w-BN (P63mc), +3.38% shear strain between [1-100] and [11-20] / hybrid DFT (HSE06) / computed minimum vertical band gap: 9.608 eV / E_strain: 8.915 meV per atom / σ_shear: 14.49 GPa; vs experimental value: BN (hexagonal (layered), P63/mmc): smallest direct gap 6.42 eV (film, 300 K, photocurrent excitation spectroscopy)
Ca2LaNbO6 (R3), at 8 GPa / DFT (PBEsol) / lowest ω_opt(Γ) (< 0 if imaginary): 141.2 cm^-1 / ⟨ε∞⟩: 4.637 / directionally averaged long-wavelength refractive index: 2.153 / linear birefringence (e-ray index minus o-ray index): -0.059
magnesium cyanamide (R-3m), +1% uniaxial strain along [0001] / DD-r²SCANH / computed minimum vertical band gap: 7.324 eV
intermetallic SrZnInAl2 (Imm2) / optB86b-vdW / D(E) averaged from about 0.2 eV below to about 0.2 eV above EF: 0.245 states/eV per atom
half-Heusler NbIrGe (F-43m) / hybrid DFT (HSE06) / computed band gap Eg: 1.35 eV
CrB-type yttrium monosilicide, -0.8% uniaxial strain along [100] / hybrid DFT (HSE06) / lowest ω_opt(Γ) (< 0 if imaginary): 156.6 cm^-1
intermetallic LaTiIr2Ga (I-4m2) / HISS / computed band gap Eg: 0.00 eV
yttrium scandium aluminum nitride (YSc2AlN4) (Pmmm) / hybrid DFT (HSE06) (remark: without LO-TO splitting) / highest-frequency Γ mode without LO–TO splitting: 668 cm^-1
intermetallic Mo2Cu (I4/mmm) / DFT (PBEsol) / enthalpy of formation: 0.28 eV/atom
platinum gallium germanide (PtGaGe) (F-43m) / DFT (LDA) / mean atomic volume: 17.2 A^3/atom
H1 I1 O1 Th1 (R-3m) / HSE06+D3(BJ) / computed minimum vertical band gap: 4.303 eV / orientationally averaged effective hole mass (harmonic average): 1.066 m₀ / isotropic shear modulus μ (Hill approximation): 35.29 GPa / VRH Young's modulus: 86.93 GPa / c11: 176.3 GPa / c12: 38.12 GPa
scandium indium sulfide (ScInS3) (R3c) / PET-OMat-S (machine-learned potential) / mean atomic volume: 22.2 A^3/atom
lanthanum lutetium niobium oxide (LaLuNb2O8) (Cm), -1% biaxial strain in the (001) plane / DFT (PBEsol) (remark: without LO-TO splitting) / highest-frequency Γ mode without LO–TO splitting: 848 cm^-1
scandium gallium aluminum nitride (ScGaAlN3) (I4mm) / vdW-DF-C09 / mean atomic volume: 9.9 A^3/atom
Ag2 Cu2 La1 Lu1 Zn6 (Imm2), -0.8% biaxial strain in the (010) plane / SevenNet-l3i5 (machine-learned potential) (remark: without LO-TO splitting) / highest-frequency Γ mode without LO–TO splitting: 232 cm^-1
Be1 Ca1 N4 Si2 (I-4) / DFT (r2SCAN) / enthalpy of formation: -1.15 eV/atom
strontium ruthenium cobalt arsenide (SrRuCoAs2) (I-4m2) / DFT (PBEsol) / enthalpy of formation: -0.65 eV/atom
scandium disilicide (Cmcm) / DFT (LDA) / computed band gap Eg: 0.00 eV
intermetallic TiIrZnAl (F-43m) / DFT (LDA) / computed minimum vertical band gap: 0.856 eV
Ba4 Bi1 O1 P1 (I4mm), +0.75% shear strain between [100] and [001] / SevenNet-l3i5+D3(BJ) (machine-learned potential) (remark: without LO-TO splitting) / highest-frequency Γ mode without LO–TO splitting: 259 cm^-1
intermetallic CaZnGa (P6_3/mmc) / DFT (LDA) / enthalpy of formation: -0.45 eV/atom
intermetallic TiRh2Zn (Fm-3m) / PET-OMAD-S (machine-learned potential) / mean atomic volume: 13.6 A^3/atom
VPbO2 (R-3m), -2% uniaxial strain along [11-20] / optB88-vdW / computed band gap Eg: 0.00 eV
AgAl5 (P-62m) / hybrid DFT (HSE06) / computed band gap Eg: 0.00 eV
1T-HfSe2 (P-3m1), +0.75% biaxial strain in the (0001) plane / r²SCAN+rVV10 / E_strain: 1.221 meV per atom / mean in-plane stress (negative in compression): 1.087 GPa
EuMoCoP2 (I-4m2) / DFT (PBEsol) (remark: without LO-TO splitting) / highest-frequency Γ mode without LO–TO splitting: 440 cm^-1
Ta3NbNi2 (Fmm2) / DFT (LDA) / enthalpy of formation: -0.22 eV/atom
As1 B4 N3 (P3m1), +2.4% biaxial strain in the (0001) plane / DFT (PBEsol) (remark: doubtful) / electron-phonon interaction constant lambda: 0.656
tantalum nickel germanide (TaNiGe) (Pnma) / DFT (LDA) / mean atomic volume: 13.5 A^3/atom
2H-gold, -0.5% uniaxial strain along [11-20] / OFR2 / mean atomic volume: 17.2 A^3/atom; vs experimental value: unstrained Au (P63/mmc): volume 17.77 Å³/atom (diffraction)
intermetallic ZrCuSn (P-6m2) / DFT (r2SCAN) (remark: doubtful) / phonon-limited in-plane resistivity ρab at room temperature: 153.3 μΩ cm / phonon contribution to the c-axis resistivity at room temperature: 107.7 μΩ cm / electron-phonon interaction constant lambda: 0.503 / electron mean free path λ (300 K): 4.685 nm
Cs2SrCdCl6 (Fm-3m), +0.8% biaxial strain in the (110) plane / hybrid DFT (HSE06) / mean atomic volume: 33.3 A^3/atom